Calculated properties

According to GW (G₀W₀@PBEsol), ZnPbSSe (P3m1) ([0001] axis strained uniaxially by +3%) has a calculated direct band gap of 1.119 eV. At the PBEsol level, Bi₂LaO₄Cl (P4/mmm) (keeping the YBi₂O₄Cl lattice) shows a hole conductivity effective mass (directional harmonic mean) of 0.835 m_e, a Voigt–Reuss–Hill shear modulus of 42.70 GPa, a VRH Young's modulus of 112.4 GPa, an elastic stiffness constant C11 of 191.4 GPa and an elastic stiffness constant C12 of 108.7 GPa. According to PET-OMat-S (machine-learned potential), Co4NiSi10 (Immm) has a Voigt–Reuss–Hill shear modulus of 63.15 GPa and a VRH Young's modulus of 167.9 GPa. At the r2SCAN level, Li₆S₂ClI (P4/mmm) (remark: doubtful: it includes the strain energy of another functional's geometry) shows an enthalpy of formation of -1.50 eV per atom. At the HSE06@PBE level, a 2D slab of GaS (gallium monosulfide) (keeping the GaSe lattice) shows a calculated band gap Eg of 2.06 eV. According to vdW-DF-cx, AlCl₃ (aluminium trichloride) (Pm-3m) has an enthalpy of formation of -1.58 eV per atom. In the lab, AlCl3 (C2/m) shows a formation enthalpy of -704.3 kJ/mol, or -1.825 eV/atom (298.15 K, evaluated thermochemical table). At the PBE level, Ta2Nb2CN3 (P-6m2) shows an a of 3.096 Å, a unit cell dimension c of 10.66 Å, a mass per unit volume of 11.29 g/cm3, a mean nearest-neighbor separation of 2.209 Å, a shortest Ta–X distance (X in the first shell) of 2.185 Å and a longest Ta bond length in the first coordination shell of 2.273 Å. At the WC level, CuBaSeF (P4/nmm) shows a me* of 0.43 m_e. At the HSE06@PBE level, Sn3SSe5 (R3) (-1.5% biaxial strain in the (0001) plane) shows a calculated direct band gap of 1.419 eV. In experiments on unstrained Sn3SSe5 (alloy, P-3m1), the optical gap is 1.41 eV (300 K, piezoreflectance). According to PBEsol, NiCo₂Fe (C2/m) ([010] axis strained uniaxially by +3%) has a total magnetic moment per atom of 1.65 μB per atom. At the SevenNet-0 (machine-learned potential) level, InCoNb₂S₂ (Pm) shows a mean atomic volume of 16.6 Å3/atom. According to LAK, CuPt (Pm-3m) (pressurized to 12 GPa) has a mean atomic volume of 13.3 Å3/atom. According to PBE, Sn₂Ni₂Cu₃Ag (Amm2) (biaxial ε∥ = +3%, (010) plane) has a mean atomic volume of 15.2 Å3/atom. According to MEAM (force field), Fe₃Mn₂ (Fmmm) (biaxial ε∥ = -1.2%, (001) plane) has an E(ε) − E(0) of 3.544 meV per atom and an average of the two in-plane principal stresses (tension taken as positive) of -4.069 GPa. At the PBEsol level, HfZr2SiO8 (C2/m) (-3% uniaxial strain along [100], other dimensions held) shows a me* of 0.66 m_e. At the LDA level, Ni₃Co₃Mg₂C₂ (P-4m2) (biaxial ε∥ = -1.5%, (001) plane) shows an average DOS within approximately ±0.2 eV of the Fermi level of 0.517 states/eV per atom, an E(ε) − E(0) of 7.155 meV per atom and an average of the two in-plane principal stresses (tension taken as positive) of -7.786 GPa. At the PBEsol level, ordered Ge₀.₅Si₂.₅N₄ (R-3m) (biaxially strained by +1.5% in the (0001) plane, cell otherwise fixed) shows a static k value of 13.9. According to r2SCAN, PtMnPbO₄ (Pbam) has a calculated band gap on the k-point mesh, which may exceed the true gap (0 if below 0.1 eV) of 0.89 eV. According to rev-vdW-DF2, WMo3SeTe7 (P3m1) (+3% uniaxial strain along [11-20]) has a mean ε_trans of -0.651 %. At the PBEsol+D3(BJ) level, Se3Cl2 (P21/c) (+2.4% uniaxial strain along [100], other dimensions held) shows a me* of 0.87 m_e. At the PBEsol level, Al₂BiScO₆ (P4/mmm) shows an enthalpy of formation of -2.56 eV per atom. At the PBEsol level, Ru₂MoTi (P4/mmm) shows a lowest optical-branch frequency at the BZ center (negative for an imaginary mode) of 132.5 cm^-1. According to PET-OMAD-S (machine-learned potential), TiTa₂ZrSi₄ (Pmm2) (remark: doubtful: it relaxed to a cell whose proportions differ from the given one's by over 8%; without LO-TO splitting) has a highest-frequency Γ mode without LO–TO splitting of 413 cm^-1. According to HSE06@PBE, NaLiS2 (P3m1) has a calculated band gap Eg of 2.26 eV.